the sodium indium gallium oxide Na3In2GaO6 (space group P-31m) was studied in GW (G₀W₀@r2SCAN), where its calculated band gap E_g equals 4.12 eV.

NbPtGa (space group F-43m) (-1% uniaxial strain along [001]) was studied in DFT-HSE06, where its calculated band gap E_g equals 1.02 eV.

Within DFT-r2SCAN, the cesium rubidium iridium sulfide CsRb2Ir3S6 (space group Cm) (-1% isotropic strain within the (001) plane) is found to have a calculated band gap E_g of 1.56 eV.

As measured, InSe (R3m) has a band gap of 1.35 eV (at an unstated temperature, from exciton peaks in transmission). InSe (indium monoselenide) (space group Pnnm) was studied in DFT-HSE06, where its calculated band gap E_g equals 1.57 eV.

the scandium zinc gallium oxide ScZn3GaO6 (space group R3m) was studied in DFT-HSE06, where its calculated band gap E_g equals 3.39 eV.

Ba1 Mg1 Mo1 O6 Sr1 (space group F-43m) was studied in DFT-HSE06, where its calculated band gap E_g equals 3.44 eV.

Within DFT-PBEsol, As2 Bi6 La3 Sb1 (space group C2/m) (-0.5% isotropic strain within the (010) plane) is found to have a calculated band gap E_g of 0.00 eV.

MgScRu intermetallic (space group P-62m) was studied in DFT-HSE06, where its calculated band gap E_g equals 0.00 eV.

Within DFT-r2SCAN, As1 Ca1 Mn1 P1 Rh1 (space group Imm2) is found to have a calculated band gap E_g of 0.00 eV.

IrRh5Ni3 intermetallic (space group P31m) (keeping the Co5IrNi3 lattice) was studied in PBEsol+DMFT, where its calculated band gap E_g equals 0.00 eV.

Rh2NiIn4 intermetallic (space group I4/mmm) was studied in HISS, where its calculated band gap E_g equals 0.00 eV.

Within DFT-HSE06, Co1 La1 O6 Po1 (space group P312) (+1.5% isotropic strain within the (0001) plane) is found to have a calculated band gap E_g of 2.70 eV.